Simulation summary

According to r²SCAN, Be2CdZn2S5 in R3m (at 16 GPa) (remark: without LO-TO splitting) has a top optical phonon of 719 cm-1.
At the PET-OMat-S (machine-learned potential) level, GaAlB<sub>2</sub>AsP<sub>3</sub> in Pm shows a longitudinal speed of sound in a polycrystal of 7.355 km/s, a transverse speed of sound in a polycrystal of 4.386 km/s and an elastic Debye temperature of 565.2 K.
According to PBEsol, Ca4AsP11 in P1 (-2% biaxial strain in the (100) plane) (remark: doubtful) has a static permittivity of 21.
At the SG4 level, Cu<sub>2</sub>SiS<sub>3</sub> in Cmc2<sub>1</sub> shows a theoretical smallest direct gap of 1.479 eV. Experiment gives Cu2SiS3 (Cc) a band gap of 2.56 eV (powder).
At the r2SCAN+SOC level, Pt<sub>2</sub>Zn<sub>2</sub>Sn in P-3m1 shows an energy of formation of -0.4 eV/atom.
According to HSE06, Cs2KAgF6 in Fm-3m (remark: doubtful: a missing or small moment may come from starting with too little spin, or none) has a theoretical band gap of 0.0 eV.
According to r²SCAN, CuIrSiS<sub>4</sub> in Imma (remark: without LO-TO splitting) has a top optical phonon of 464 cm-1.
According to SCAN, ScZrRu<sub>2</sub> in Fm-3m has a density of states within about 0.2 eV of the Fermi level of 0.413 states/eV per atom and a mean Fermi velocity of 7.055 10⁵ m/s.
According to MACE-MPA-0 (machine-learned potential), scheelite SrWO4 in I41/a (+1.5% uniaxial strain along [110]) has a volume of 16 Å³/atom.
At the HSE06 level, BaCa<sub>3</sub>Al<sub>8</sub> in P3m1 (remark: doubtful: it includes the strain energy of another functional's geometry) shows an energy of formation of -0.3 eV/atom.
At the MS2 level, ZrRuAl<sub>2</sub> in Cmcm (remark: doubtful: it includes the strain energy of another functional's geometry) shows an energy of formation of -0.5 eV/atom.
According to r²SCAN, LaHfC in Pmmn has a density of 8.301 g/cm³, a mean distance to the nearest neighbour of 2.374 Å, a lattice constant a of 3.503 Å, a lattice constant b of 4.607 Å, a lattice constant c of 8.166 Å and a mean distance from the Hf site to its 4 nearest neighbours of 2.286 Å.
At the r2SCAN+rVV10 level, Sn<sub>2</sub>Ge<sub>2</sub>SSe<sub>3</sub> in Pm shows an energy of formation of -0.4 eV/atom.
According to PBEsol, MgZn<sub>5</sub>S<sub>4</sub>Se<sub>2</sub> in P3m1 has a mean electron mass of 0.16 m_e.
At the optB88-vdW level, RuNO2F6 in Cmmm (at 6 GPa) shows a net moment of 0.3 μB/atom.
According to PET-MAD-S 1.6 (machine-learned potential), K<sub>3</sub>NaN<sub>4</sub>I<sub>2</sub> in Cm has a lowest optical phonon at the zone centre (negative if imaginary) of 35.49 cm⁻¹.
According to r2SCAN+SOC, VW<sub>3</sub>CN<sub>3</sub> in Pmm2 has an energy of formation of -0.5 eV/atom.
According to PET-OMat-S (machine-learned potential), YScAsTe in R3m has an energy of formation of -1.4 eV/atom.
At the r²SCAN level, HgPb2ICl3 in Cm shows a mean distance from Cl to its 3 nearest neighbours of 2.942 Å and a mean distance from I to its 3 nearest neighbours of 3.268 Å.
According to MACE-MPA-0 (machine-learned potential), Cs2KRbTe2 in P-4m2 has a volume of 54 Å³/atom.
According to WC, Heusler Co<sub>2</sub>FeSi (+0.75% isotropic strain within the (001) plane) has a theoretical band gap of 0.0 eV.
At the HSE06 level, La<sub>2</sub>Ir<sub>3</sub>Ge in R-3m shows an energy of formation of -0.8 eV/atom.
At the HISS+SOC level, In<sub>3</sub>BN<sub>2</sub>P<sub>2</sub> in P-4m2 (+1.5% isotropic strain within the (001) plane) (remark: doubtful) shows a theoretical band gap of 0.2 eV.
According to r²SCAN, SiGe in R3m has a density of 3.926 g/cm³, a mean distance to the nearest neighbour of 2.399 Å, a lattice constant a of 3.917 Å, a lattice constant c of 67.34 Å and a mean distance from the Ge site to its 4 nearest neighbours of 2.401 Å.
According to LDA, LuAlCO in P63mc (on the lattice of ScAlCO) has a theoretical smallest direct gap of 2.154 eV.
According to r²SCAN, Mg<sub>2</sub>HgZn<sub>3</sub>S<sub>6</sub> in P3m1 (remark: without LO-TO splitting) has a top optical phonon of 399 cm-1.
According to PBEsol, SrPd<sub>2</sub>GaP in I4mm has an energy of formation of -0.8 eV/atom.
According to r2SCAN+D3(BJ), ZrV2S3Se3 in P3m1 has a volume of 21 Å³/atom.
At the PBEsol level, InGa<sub>5</sub>P<sub>3</sub>Bi<sub>3</sub> in P3m1 shows a lowest optical phonon at the zone centre (negative if imaginary) of 15.96 cm⁻¹.
According to r2SCAN+rVV10, BaSrPb<sub>2</sub>Br<sub>8</sub> in P-1 (remark: doubtful) has a mean electron mass of 0.60 m_e.
According to PBEsol, HfTiNbCu in P4mm has a density of states within about 0.2 eV of the Fermi level of 1.129 states/eV per atom, a mean Fermi velocity of 3.294 10⁵ m/s, a Drude plasma energy (mean over directions) of 5.056 eV, a Drude plasma energy (in the basal plane) of 5.387 eV, a Drude plasma energy (along c) of 4.318 eV and a resistivity times mean free path, ρλ (mean over directions) of 7.733 10⁻¹⁶ Ω m².
At the r²SCAN level, Ni<sub>2</sub>CuIn in P4/mmm shows a lowest optical phonon at the zone centre (negative if imaginary) of 125.1 cm⁻¹, a resistivity from phonons at 300 K (in the basal plane) of 10.47 μΩ cm, a resistivity from phonons at 300 K (along c) of 5.086 μΩ cm, an electron-phonon coupling constant λ of 0.124 and an electrons' mean free path at 300 K of 20.97 nm.